First-principles data

Q: What does hybrid DFT (HSE06) give for YCuTe2 [P-3m1]?
A: The density ρ is 6.436 g/cm3, the ⟨dNN⟩ is 2.932 Å, the unit cell dimension a is 4.242 Å, the cell length c is 6.749 Å and the mean bond length between the Cu site and its 6 nearest neighbours is 2.886 Å.

Task: estimate the DFT (PBEsol) result for SnAu5 [R32] (at 5 GPa).
Answer: cell volume per atom 17.3 A^3/atom
As measured, SnAu5 (R32) at ambient pressure has a volume of 17.88 Å³/atom (diffraction).

Q: What does hybrid DFT (HSE06) give for Pb5Ge3Si2 [R3m] (on the lattice of Sn5Ge3Si2) (remark: doubtful)?
A: The N(E) within ~0.2 eV of EF is 0.344 states/eV per atom.

Q: What does DFT (r2SCAN) give for SnGaAgSe4 [I-4]?
A: The cell volume per atom is 27.5 A^3/atom.

Q: What does hybrid DFT (HSE06) give for cubic TaKO3 (+0.75% biaxial strain in the (110) plane)?
A: The computed band gap is 3.44 eV.
Experimentally, unstrained TaKO3 (perovskite, Pm-3m) has a band gap of 3.5 eV.

Q: What does DFT (PBEsol) give for Al3Co2Ir [Cmmm]?
A: The electron-phonon resistivity at 300 K is 4.8 micro-ohm cm.

Q: What does hybrid DFT (HSE06) give for CuPtY2 [P4/mmm]?
A: The ΔHf is -0.82 eV per atom.

Q: What does PET-OMat-S (machine-learned potential) give for AlGa3PSb3 [Cm] (-2% biaxial strain in the (010) plane) (remark: without LO-TO splitting)?
A: The highest optical phonon frequency at Γ is 395 cm⁻¹.

Task: estimate the r2SCAN+rVV10 result for IrRh3 [Pm-3m].
Answer: ΔHf -0.01 eV per atom

Q: What does hybrid DFT (HSE06) give for c-In2O3 (+2.4% biaxial strain in the (001) plane, other dimensions held)?
A: The computed band gap is 2.29 eV.
Experimentally, unstrained In2O3 (Ia-3) has a band gap of 2.8 eV (indirect).

Q: What does DFT (PBEsol) give for hexagonal VCsCl3 (remark: not the ground state)?
A: The cell volume per atom is 25.8 A^3/atom.
Experiment gives it a volume of 26.79 Å³/atom (diffraction).

Task: estimate the DFT (PBEsol) result for Ca2MgPAs [Cmc21].
Answer: computed band gap 1.23 eV